monoclinic NiAsP (Cc) by r2SCAN -> mean atomic volume 16 Å3/atom
tetragonal gallium(I) tetrachloroaluminate (I4_1/a) by r2SCAN+rVV10 -> density 2.55 g/cm3, energy relative to the most stable decomposition products 45 meV/atom, cohesive energy per atom 3.51 eV atom⁻¹
Li3YBi2 (P-3m1), temperature: 300 by scattering in proportion to the density of states in r2SCAN with spin-orbit coupling -> Seebeck coefficient S at 300 K and zero doping for a scattering rate proportional to the density of states 46 μV K⁻¹
tetragonal zirconium silicon telluride (P4/nmm) by phonons alone in r2SCAN, at 300 K -> electron mean free path λ at 300 K (r2SCAN) 15.1 nm
CuAu-type LiBi by r2SCAN -> r2SCAN plasma frequency 8.69 eV, line resistivity at 8 nm linewidth and 300 K (square cross-section, r2SCAN) 14.3 micro-ohm cm, phonon-limited electrical resistivity at 77 K from the Ziman formula 2.76 micro-ohm cm, temperature coefficient of the phonon-limited resistivity at 300 K in r2SCAN 0.34 % per K, r2SCAN Drude scattering time τ at 300 K 5.2 fs, ρ_max/ρ_min over crystal directions in r2SCAN 2.64
orthorhombic Cs2LiVO4 (Cmc2_1) by G0W0 with the Bethe-Salpeter equation (from r2SCAN) -> calculated optical band gap (G0W0-BSE) 4.08 eV, G0W0-BSE energy of the first direct exciton 4.17 eV, calculated electron–hole binding energy counted in the optical gap E_opt 2.68 eV; vs experiment: band gap = 3.7 eV (orthorhombic Cmc21, powder, UV-vis-NIR diffuse reflectance)
Na2W2O7 (Cmce) by r2SCAN+rVV10 -> magnetic moment 0.0 μB per atom
tetragonal Sc2HfZrN4 (P4/mmm) by PBEsol -> lowest principal resistivity ρ_min at 300 K (phonon scattering only) 8.97 micro-ohm cm, ρ_max/ρ_min over crystal directions 1.06, line resistivity at 8 nm linewidth and 300 K (square cross-section) 17.8 micro-ohm cm
orthorhombic CaBeC (Pnma) by r2SCAN+rVV10 -> density 2.46 g/cm3, energy relative to the most stable decomposition products 54 meV/atom, cohesive energy per atom 4.78 eV atom⁻¹
hexagonal LuRu3Si2 (P6/mmm) by r2SCAN -> density 9.43 g/cm3, energy relative to the most stable decomposition products 116 meV/atom, cohesive energy per atom 6.08 eV atom⁻¹, DOS at EF 0.59 per eV per atom
rhombohedral GeSiO3 (R-3) by rev-vdW-DF2 -> formation energy -2.2 eV atom⁻¹
CeMg2Si2-type BaPd2As2 by phonons alone in PBEsol, at 300 K -> electron mean free path λ (300 K) 6.1 nm
cubic RbKCeTeO6 (F-43m) by the Bethe-Salpeter equation (on r2SCAN's bands) -> BSE-calculated electron–hole binding energy of the lowest-lying spin-singlet exciton 0.965 eV, E(first bright exciton) − E(S1) 301 meV, total oscillator strength f_tot of the first bright exciton 1.05 per nm³, singlet–triplet energy gap ΔEST 1.2 meV
double perovskite Ca2AlNbO6 by HSE06 -> calculated E_gap 5.1 eV
trigonal TbCuTe2 (P3m1) by r2SCAN (remark: 4f moments left out) -> magnetic moment 0.0 μB per atom
NiAs-type nickel bismuthide by r2SCAN -> rms group velocity of electrons at the Fermi energy 6.91 10⁵ m/s, middle plasma frequency divided by the lowest 1.2
tetragonal NdPaO4 (P4/mmm) by r2SCAN -> static relative permittivity 26
cubic MgZrPt2 (Fm-3m) by r2SCAN -> width of the spectral range with hyperbolic behavior 0.00 eV, CIELAB chroma 11, CIELAB lightness 69, CIELAB a* 10, CIELAB yellow-blue coordinate b* 3, lowest of the three principal plasma energies 6.60 eV
monoclinic ZnC2N3 (C2/m) by Slack's formula on r2SCAN+rVV10's elastic constants -> Slack-model lattice thermal conductivity κL at 300 K 0.3 W/mK
tetragonal AuGaAl (P4/nmm) by r2SCAN -> mean atomic volume 18 Å3/atom
monoclinic sodium antimony disulfide (C2/c) by r2SCAN -> density 3.56 g/cm3, energy relative to the most stable decomposition products -55 meV/atom, cohesive energy per atom 3.19 eV atom⁻¹; vs experiment: NaSbS2 (β, NaCl type, high-temperature modification, Fm-3m): density = 3.6 g/cm³ (X-ray density)
rhombohedral Sc4TaN5 (R-3m) by r2SCAN -> mean atomic volume 11 Å3/atom
rhombohedral HfHF3 (R-3m) by r2SCAN -> calculated E_gap 2.9 eV
tetragonal Hf2PdGe2 (I4/mmm) by r2SCAN -> calculated E_gap 0.0 eV
Ni3CdInS2 (R-3m) by PBEsol -> density 7.09 g/cm3, DOS at EF 0.48 per eV per atom
RuRhAs2 (P21/m) by r2SCAN -> logarithmic average phonon frequency ω_log in r2SCAN 10.6 meV, London magnetic penetration depth of the defect-free crystal from r2SCAN 73 nm, coherence length ξ of the defect-free superconductor calculated with the r2SCAN functional 612 nm, spread of SC gap Δ(k) over the FS, r2SCAN 122 %, electron–phonon coupling constant times mean square phonon energy in r2SCAN 102 meV²
KBeAs (C2/m) by r2SCAN, of the electrons alone, at long wavelengths -> n 2.317, Δn 0.669
monoclinic YBr4O(ClO2) (Pc) by r2SCAN+rVV10 -> lowest optical phonon frequency at Γ 21 cm-1, highest zone-centre phonon wavenumber with the longitudinal-optical (LO) correction 829 cm-1
cubic potassium hexachloroniobate(V) (F-43m), temperature: 600, doping: 21 by r2SCAN -> calculated Eg with SOC (negative values indicate band overlap) 2.29 eV
RhPS4 (C2/m) by derived from perturbation theory for the dielectric response (r2SCAN) -> Δn (in-plane) 0.025
monoclinic Sr3As11P3 (P2_1) by r2SCAN+rVV10 (remark: without LO-TO splitting) -> highest optical phonon frequency at Γ 359 cm-1
cubic IrSn (P2_13) by PBEsol -> density 15.01 g/cm3, DOS at EF 0.17 per eV per atom